When tetragonal HfThCl$_{8}$ in I$\bar{4}$m2, no. 119 is calculated with CAM-B3LYP+SOC, the volume per atom is 26 Å3/atom.

When cubic ordered ScGa$_{0.5}$Al$_{0.5}$ in Fm$\bar{3}$m, no. 225 is calculated with DFT-PBEsol, the Poisson's ratio (Hill) is 0.301.

We ran WC on Mn2CoAl in F-43m (+3% biaxial strain in the (110) plane) and found that its calculated band gap is 0.0 eV.

We ran HISS on rhombohedral MgZnSSe in R3m, no. 160 (at 1 GPa) and found that its calculated band gap is 3.2 eV.

When tetragonal Ti$_{3}$W$_{5}$ in I$\bar{4}$m2, no. 119 is calculated with PET-OMAD-S (machine-learned potential), the volume per atom is 16 Å3/atom.

We ran DFT-r2SCAN on cadmoselite (CdSe) (-1.5% uniaxial strain along [11-20]) and found that its lattice parameter along the a axis is 4.351 Å, its unit cell dimension c is 7.109 Å, its mass density is 5.517 g cm⁻³, its mean NN distance is 2.652 Å, its minimum first-shell distance around Cd is 2.652 Å and its longest Cd–X distance (X = first-shell neighbor) is 2.660 Å. Experimentally, unstrained CdSe (cadmoselite, wurtzite type, P63mc) has a density of 5.66 g/cm³ (X-ray density). Experimentally, unstrained CdSe (hexagonal, P63mc) has a = 4.298 Å.

We ran DFT-r2SCAN on rhombohedral ordered Sn$_{0.2}$Ge$_{0.8}$ in R3m, no. 160 (-0.8% uniaxial strain along [0001]) (remark: without LO-TO splitting) and found that its top zone-centre optical mode is 285 1/cm.

We ran HSE06+BSE on monoclinic InTaO$_{4}$ (+2.25% shear strain between [100] and [010]) and found that its E$_{b}$ (lowest direct exciton) is 0.526 eV, its lowest bright exciton energy is 5.012 eV and its n$_{BSE}$(589 nm) is 2.234.

We ran DFT (LDA) on AgInTe2 in I-42d and found that its softest optical mode frequency at q = 0 (negative if unstable) is 26.66 1/cm.

When cubic Au$_{4}$In$_{7}$Pd in P$\bar{4}$3m, no. 215 is calculated with rSCAN, the calculated band gap is 0.0 eV.

We ran DFT-PBEsol on SrGa2B2N in I4/mmm (at 5 GPa) and found that its density of states N(E) averaged over approximately E$_{F}$ ± 0.2 eV is 0.199 states/eV per atom.

We ran DFT-r2SCAN on hexagonal HfPdGe in P6$_{3}$mc, no. 186 and found that its c-axis resistivity–mean free path product is 44.10 10⁻¹⁶ Ω m².

We ran SG4 on orthorhombic Ag$_{2}$HgGeSe$_{2}$Te$_{2}$ in Fmm2, no. 42 (+1.5% uniaxial strain along [100]) and found that its volume per atom is 29 Å3/atom.

We ran r²SCAN+rVV10 on monoclinic PdNb$_{2}$S$_{6}$ in C2/m, no. 12 (remark: without LO-TO splitting) and found that its top zone-centre optical mode is 394 1/cm.

When Ba2Zn2OSe2F2 in I4/mmm is calculated with DFT-HSE06, the calculated minimum direct energy gap is 2.979 eV.

We ran PET-OMat-S (machine-learned potential) on monoclinic PbGeSi in C2/m, no. 12 and found that its bulk elastic modulus is 49 GPa.

We ran PET-OMAD-S (machine-learned potential) on tetragonal Cu$_{2}$CaGeTe$_{4}$ in I$\bar{4}$2m, no. 121 (remark: without LO-TO splitting) and found that its top zone-centre optical mode is 223 1/cm.

When orthorhombic Hg$_{2}$ZnSeTe$_{2}$ in Imm2, no. 44 is calculated with PET-OMAD-S (machine-learned potential), the bulk elastic modulus is 47 GPa.

We ran DFT (LDA) on monoclinic InBr$_{2}$ in C2/m, no. 12 and found that its volume per atom is 33 Å3/atom.

We ran rigid-ion Morse (force field) on Zn2TiGeO6 in R3 and found that its transverse sound velocity v$_{t}$ of the polycrystalline aggregate is 4.391 km/s and its Debye temperature Θ$_{D}$ from the average sound velocity is 681.2 K.

When C15 TiCo$_{2}$ in Fd$\bar{3}$m, no. 227 (+1% biaxial strain in the (110) plane) is calculated with DFT-PBEsol, the volume per atom is 12 Å3/atom. Measurements on unstrained TiCo2 (Fd-3m) find a volume of 12.55 Å³/atom (diffraction).

We ran DFT-HSE06 on NaAg4Br5 in I4/mmm (+1.6% biaxial strain in the (001) plane, other dimensions held) and found that its calculated band gap is 2.3 eV.

When monoclinic RbHS in P2$_{1}$/m, no. 11 (-1.5% biaxial strain in the (010) plane) is calculated with DFT-r2SCAN (remark: without LO-TO splitting), the top zone-centre optical mode is 2659 1/cm.

When trigonal Cd$_{2}$HgZnSe$_{4}$ in P3m1, no. 156 (on the lattice of Cd2HgZnS4) is calculated with DFT-HSE06, the calculated minimum direct energy gap is 1.387 eV.

We ran rVV10 on monoclinic Zr$_{3}$TeS$_{3}$Se$_{2}$ in Cm, no. 8 and found that its bulk elastic modulus is 31 GPa.

When tetragonal ZrPd$_{5}$Ga in P4/mmm, no. 123 is calculated with DFT-PBEsol, the bulk elastic modulus is 175 GPa.

We ran DFT-PBEsol on LaCu in P63/mmc and found that its ρ$_{0λ}$ within the basal plane is 12.46 10⁻¹⁶ Ω m² and its c-axis resistivity–mean free path product is 8.013 10⁻¹⁶ Ω m².

When rhombohedral NaZr$_{2}$BiTe$_{2}$ in R$\bar{3}$m, no. 166 (at 4.5 GPa) is calculated with DFT (LDA), the volume per atom is 25 Å3/atom.

We ran WC on orthorhombic RbKAuAs in Amm2, no. 38 (remark: doubtful: it includes the strain energy of another functional's geometry) and found that its relative energy vs. the P21/m polymorph is 3.32 meV/atom.

We ran MVS on rhombohedral CuYTe$_{2}$ in R3m, no. 160 (remark: doubtful) and found that its m$_{e}$* is 3.64 m_0.

When orthorhombic HgInF$_{5}$ in Cmcm, no. 63 is calculated with DFT-PBEsol, the enthalpy of formation is -2.0 eV atom⁻¹.

We ran DFT-PBEsol on trigonal Hf$_{2}$Ti$_{3}$MoN$_{6}$ in P$\bar{3}$m1, no. 164 and found that its softest optical mode frequency at q = 0 (negative if unstable) is 85.18 1/cm.